Q: What does optB86b-vdW give for phosphorus-site tellurium (next to 3 Nb and 3 Ta) in MoNbTaP₃ [P3m1, no. 156] (substitution level 1/12)?
A: The density of states N(E) averaged over approximately E_F ± 0.4 eV is 0.393 states/eV per atom.

Task: estimate the GGA-PBEsol result for AlB2-type Ga₂Ba.
Answer: formation energy from the elements -0.49 eV/atom

Q: What does PET-OMat-S (machine-learned potential) give for Pb substituting for Ti in TiAl2 [C2/m] (1 in 18)?
A: The substitution energy is 3.55 eV.

Q: What does MS0 give for a neutral Pd vacancy (site 2 of 3) in Pd3NiSi4 [Pm] (32-atom cell, from the pure elements) (remark: doubtful: it includes the strain energy of another functional's geometry)?
A: The E_form is 2.65 eV.

Task: estimate the HISS result for a (010)-oriented surface of VIn₂O₅ [Cmcm, no. 63] (10.7 Å thick).
Answer: VBM depth below vacuum 5.62 eV

Q: What does MVS give for arsenic-site tellurium (next to 4 Al) in Al₃GaN₂As₂ [P3m1, no. 156] (substitution level 1/8)?
A: The density of states N(E) averaged over approximately E_F ± 0.4 eV is 0.062 states/eV per atom.

Q: What does HISS+SOC give for a (0001)-oriented surface of Sc₂Te₃ [R-3c, no. 167] (13.2 Å thick)?
A: The VBM depth below vacuum is 6.09 eV.

Experiment gives V2CdO6 (C2/m) a volume of 12.01 Å³/atom (diffraction).
Task: estimate the PET-OMAD-S+D3(BJ) (machine-learned potential) result for V₂CdO₆ [Amm2, no. 38].
Answer: volume per atom 16.7 Å³/atom

Task: estimate the DFT-LDA result for a neutral phosphorus-site vacancy in MgCa₂PAs [Cmc2₁, no. 36] (pure-element reservoirs, 30-atom supercell) (remark: doubtful: it includes the strain energy of another functional's geometry).
Answer: E_form 3.69 eV

Q: What does GGA-PBEsol give for carbon-site germanium in Si₅C [P-4m2, no. 115] (substitution level 1/8)?
A: The substitution energy is -0.51 eV.

Q: What does BEEF-vdW give for Mn substituting for Mo in MoFe4Pt [F-43m] (1 in 4) (remark: doubtful)?
A: The density of states N(E) averaged over approximately E_F ± 0.4 eV is 0.931 states/eV per atom, the spin polarisation near the Fermi level is -10.11 %, the total magnetization of the cell is 33.73 μB and the largest on-site spin moment is 3.670 μB.

Q: What does HSE06+D3 give for BeZnI4 [I222]?
A: The calculated maximum gap around the Fermi energy is 4.354 eV and the calculated gap between the highest occupied and lowest unoccupied levels is 4.354 eV.

Task: estimate the GGA-PBEsol result for a film, in (100) orientation, of Al₃Ti₂ (slab thickness ca. 8 Å, Miller indices {110} in the underlying cubic lattice, Ge substitution at the outermost Al positions).
Answer: calculated band gap 0.00 eV

Q: What does r²SCAN give for antimony-site tellurium in Cu₃SbSe₄ [I-42m, no. 121] (substitution level 1/4)?
A: The substitution energy is 1.10 eV.

Task: estimate the r2SCAN+rVV10 result for a 2D sheet of CdCl2-type CoCl₂ [R-3m, no. 166] (3L).
Answer: cleavage energy 0.24 J/m^2

Task: estimate the HISS result for a film, in (001) orientation, of Ni₂PtCo₂ (film thickness ca. 8 Å, Miller indices {110} referred to the underlying tetragonal lattice).
Answer: calculated band gap 0.00 eV

Q: What does MS-PBEl give for a neutral gallium-site vacancy (7-fold site) in Ga₃Co₂Ba [Cmcm, no. 63] (supercell of 24 atoms)?
A: The density of states N(E) averaged over approximately E_F ± 0.4 eV is 0.595 states/eV per atom, the spin polarisation near the Fermi level is -17.51 %, the total magnetization of the cell is 7.606 μB and the largest on-site spin moment is 1.378 μB.

Q: What does HSE give for zirconium-site tin in ZrS [I4₁md, no. 109] (substitution level 1/18)?
A: The calculated gap between the highest occupied and lowest unoccupied levels is 0.073 eV.

Q: What does GGA-PBEsol give for the (001) surface of RbFeS2 [C2/c] (7.2 Å film)?
A: The EA is 4.40 eV.

Q: What does r²SCAN give for As substituting for W in hexagonal WSi2 [P6222] (1 in 9)?
A: The a-axis length is 4.640 Å, the c-axis lattice parameter is 6.606 Å, the average distance from the dopant site to its 10 nearest neighbors is 2.696 Å and the atomic volume change ΔΩ/Ω_0 is 2.546 %.

Q: What does GGA-PBEsol give for a (11-20)-oriented surface of AlCu₆Co [R-3m, no. 166] (4.0 Å thick)?
A: The WF is 4.75 eV.

Q: What does GGA-PBEsol give for a (11-20)-oriented surface of Zn₂CuRu [R-3m, no. 166] (13.4 Å thick)?
A: The density of states N(E) averaged over approximately E_F ± 0.2 eV is 0.587 states/eV per atom.

Q: What does HSE give for the (101) surface of NbPd2Al3 [P4/mmm] (8.5 Å film)?
A: The calculated band gap is 0.00 eV.

Q: What does MS0 give for a film, in (10-10) orientation, of Al₆PdLa₂ (with a thickness of about 10 Å, orientation given in the ordered crystal's own axes)?
A: The density of states N(E) averaged over approximately E_F ± 0.2 eV is 0.427 states/eV per atom.